Formula, Space group, Case, Theory, Volume [A^3/atom], measured
KI (potassium iodide), Fm-3m, -, PBEsol, 43.1, volume = 43.78 Å³/atom (diffraction)
CuSn, P6/mmm, +2.4% biaxial strain in the (0001) plane, PBEsol, 19.0, unstrained CuSn (P63/mmc): volume = 19.33 Å³/atom (diffraction)
η2-AlCu, C2/m, +0.8% uniaxial strain along [100], EAM (force field), 13.5, unstrained AlCu (C2/m): volume = 14.03 Å³/atom (diffraction)
O8Si3Ti, P-4m2, +2% uniaxial strain along [001], PET-OMat-S (machine-learned potential), 19.1, -
AuNi2Sn, Fm-3m, -, revPBE, 15.0, -
calcite-type AlBO3, R-3c, +3% biaxial strain in the (0001) plane, r²SCAN, 8.3, unstrained AlBO3 (R-3c): volume = 7.91 Å³/atom (diffraction)
NiAs-type AlP, P63/mmc, "at 2 GPa, started as NiAs type", rev-vdW-DF2, 15.9, -
B2InN2Sb, Cm, -, PET-MAD-S 1.6 (machine-learned potential), 16.8, -
CoIr2NiAl4, I4mm, -, PBEsol, 12.6, -
ZrSi3C4, P3m1, -, GFN1-xTB (tight binding), 12.8, -
cubic potassium cadmium fluoride, Pm-3m, -, r²SCAN, 17.0, KCdF3 (Pnma): volume = 16.13 Å³/atom (diffraction)
Na4CuPdF8, P-1, +0.8% biaxial strain in the (100) plane, MACE-MPA-0 (machine-learned potential), 13.9, -
N2NbTi, P4/mmm, +1.6% uniaxial strain along [001], MACE-MPA-0 (machine-learned potential), 10.4, -
Zn3PAs, Cmme, -, PET-MAD-S 1.6 (machine-learned potential), 19.0, -
CdSnO2, P4/nmm, at 1 GPa, rVV10, 16.6, -
AlCHfNb, P-3m1, -, SevenNet-l3i5 (machine-learned potential), 15.8, -